MoSSe (P-6m2, hexagonal)
functional: GW (G0W0@PBE)
computed electronic band gap: 1.1 eV
experiment: MoSSe (P3m1): optical gap = 1.68 eV (film, 1 layer, photoluminescence)

ordered Ba₀.₅Sr₀.₅TiO₃ (P4mm, tetragonal)
functional: WC
computed electronic band gap: 1.7 eV
experiment: Ba0.5Sr0.5TiO3 (alloy, Pm-3m): optical gap = 3.2 eV (film, spin-coated at 8000 rpm on Si(100), annealed 850 C, reflectance Tauc plot)

LaLu₃O₆ (P3m1, trigonal)
functional: HSE06
computed electronic band gap: 5.5 eV

greenockite (cadmium(II) sulfide)
functional: GW (G0W0@PBE)
computed Eg^dir: 1.962 eV
experiment: band gap = 2.44 eV (hexagonal (wurtzite), powder, UV-Vis diffuse reflectance)

ordered SrZr₀.₅Ti₀.₅O₃ (P4/mcc, tetragonal)
functional: PW91
E_f: -3.4 eV atom⁻¹

ZnCdPbO₃ (P4mm, tetragonal), at the lattice parameters of ZnCdSnO₃
functional: r2SCAN+rVV10
average nearest-neighbor distance: 2.138 angstrom
average distance from the Pb site to its 4 nearest neighbors: 2.334 angstrom

PbSnCl₄ (R-3m, rhombohedral)
functional: rev-vdW-DF2
lowest optical phonon frequency at Γ (imaginary shown as negative): 21.43 cm^-1

InGaAlSb3 (P1), Cm order
functional: PBEsol
unit-cell parameter a: 4.433 angstrom
b-axis length: 8.850 angstrom
c-axis length: 9.914 angstrom
mass density: 5.192 g/cm³
average nearest-neighbor distance: 2.689 angstrom

NaLaSn₂O₆ (Fm-3m, cubic)
functional: HSE06
computed Eg^dir: 3.494 eV

titanium trialuminide (I4/mmm, tetragonal), at the lattice parameters of ZrAl₃
functional: PBE
average nearest-neighbor distance: 2.838 angstrom
average distance from the Ti site to its 12 nearest neighbors: 2.917 angstrom

ordered WSe₁.₅Te₀.₅ (P3m1, trigonal), -3% strain applied along the [11-20] axis
functional: GW (G0W0@PBE)
computed electronic band gap: 1.2 eV

ordered Hf₀.₅Ti₀.₅S₂ (P-3m1, trigonal)
functional: PBE+D3(BJ)
VRH shear modulus G: 31.10 GPa
E_Hill: 74.42 GPa
single-crystal elastic constant C11: 145.2 GPa
single-crystal elastic constant C12: 27.31 GPa
single-crystal elastic constant C13: 7.96 GPa
single-crystal elastic constant C33: 48.03 GPa

hcp Co (P63/mmc)
functional: LDA
remark: doubtful
mean density of states in a window of roughly ±0.2 eV centred on EF: 0.960 states/eV per atom
average Fermi velocity: 3.384 10⁵ m/s
spin polarization P close to the Fermi level: -34.36 %

Hf₂W₅N₇ (C2/m, monoclinic)
functional: PBE
remark: doubtful
E_f: -0.4 eV atom⁻¹

wurtzite aluminum arsenide, under +3% shear between [0001] and [11-20]
functional: HSE06@PBE
remark: doubtful: the k-points may have missed a band edge, or a crossing of bands
computed electronic band gap: 2.4 eV
experiment: unstrained AlAs (F-43m): band gap = 2.13 eV (indirect)

lead indium tantalate (I4/m, tetragonal)
functional: LAK
conduction-band effective mass: 0.33 m₀

Hf3AuZn2 (P-3m1), +2% uniaxial strain along [0001]
functional: PET-MAD-S 1.6 (machine-learned potential)
E_strained − E_unstrained: 1.947 meV/atom
stress along the uniaxial loading direction (positive for tension): 1.639 GPa

Ba2TiSnO6 (P4/mmm), at 16 GPa
functional: PBEsol
unit-cell parameter a: 5.567 angstrom
c-axis length: 3.951 angstrom
mass density: 7.285 g/cm³
average nearest-neighbor distance: 2.107 angstrom
minimum first-shell coordination distance d_min of Ba: 2.783 angstrom
first-shell Ba bond distance (max.): 2.789 angstrom

tungsten diphosphide (C2/m, monoclinic), at a pressure of 4.5 GPa
functional: r²SCAN
average volume per atom: 14 Å³/atom
experiment: WP2 (C2/m) at ambient pressure: volume = 14.60 Å³/atom (diffraction)

chromium trifluoride (R-3c, rhombohedral), AFM, alternating (10-10) planes
functional: PBEsol
mass density: 3.900 g/cm³
average nearest-neighbor distance: 1.905 angstrom
experiment: CrF3 (rhombohedral, R-3c): density = 3.8 g/cm³

cubic boron arsenide (F-43m, cubic)
functional: r²SCAN
computed electronic band gap: 1.4 eV
experiment: band gap = 1.82 eV (cubic (zinc blende), single crystal, 300 K, UV-visible absorption)

λ-manganese dioxide
functional: r²SCAN
remark: not the ground state
VRH shear modulus G: 75.38 GPa
E_Hill: 185.9 GPa
single-crystal elastic constant C11: 187.1 GPa
single-crystal elastic constant C12: 80.63 GPa
single-crystal elastic constant C44: 95.15 GPa
largest on-site spin moment: 2.923 μ_B
experiment: MnO2 (rutile, P42/mnm): ordered moment = 2.34 μB (for Mn, neutron scattering)

ordered AlP₀.₂₅As₀.₇₅ (Pmm2, orthorhombic), ε_biax = +3% in the (001) plane, all other strains zero
functional: PBEsol
E_strained − E_unstrained: 19.71 meV/atom
mean in-plane normal stress in the tension-positive convention: 4.498 GPa

PtNiGeSi (Pmn2₁, orthorhombic), ε_biax = +2.4% in the (100) plane, all other strains zero
functional: PW91
remark: doubtful: the k-mesh, or the interpolation on it, may be too coarse
mean density of states in a window of roughly ±0.2 eV centred on EF: 0.337 states/eV per atom

PbSnO2, sheet, +1.6% biaxial strain in its plane
functional: GLLB-SC
orientationally averaged effective hole mass (harmonic average): 4.540 m₀

RhPtCo₃Al₁₀ (Pm, monoclinic), (001) biaxial strain, ε = +0.75%
functional: PET-OMAD-S (machine-learned potential)
E_strained − E_unstrained: 1.290 meV/atom
mean in-plane normal stress in the tension-positive convention: 1.730 GPa

ordered GeS₀.₅Se₁.₅ (P3m1, trigonal)
functional: PBE+D3(BJ)
mass density: 5.316 g/cm³
average nearest-neighbor distance: 2.526 angstrom
unit-cell parameter a: 3.551 angstrom
c-axis length: 11.85 angstrom
average distance from the Ge site to its 6 nearest neighbors: 2.533 angstrom

ordered GaP₀.₂₅As₀.₇₅ (P3m1, trigonal)
functional: LDA
remark: doubtful: it includes the strain energy of another functional's geometry
E_f: -0.3 eV atom⁻¹

CdAl5 (P2/m)
functional: MACE-MPA-0 (machine-learned potential)
average volume per atom: 18 Å³/atom

Sr₂TiMnO₆ (P4/mmm, tetragonal)
functional: r²SCAN
remark: not the ground state
net magnetic moment μ: 0.3 μB/atom

TaSi₅C₆ (P3m1, trigonal)
functional: r²SCAN
remark: doubtful: it includes the strain energy of another functional's geometry
E_f: -0.2 eV atom⁻¹

ordered Mg₀.₅Zn₀.₅O (P-4m2, tetragonal)
functional: HSE06@PBE
computed electronic band gap: 3.6 eV
experiment: Mg0.5Zn0.5O (alloy, P63mc): band gap = 4.5 eV (film)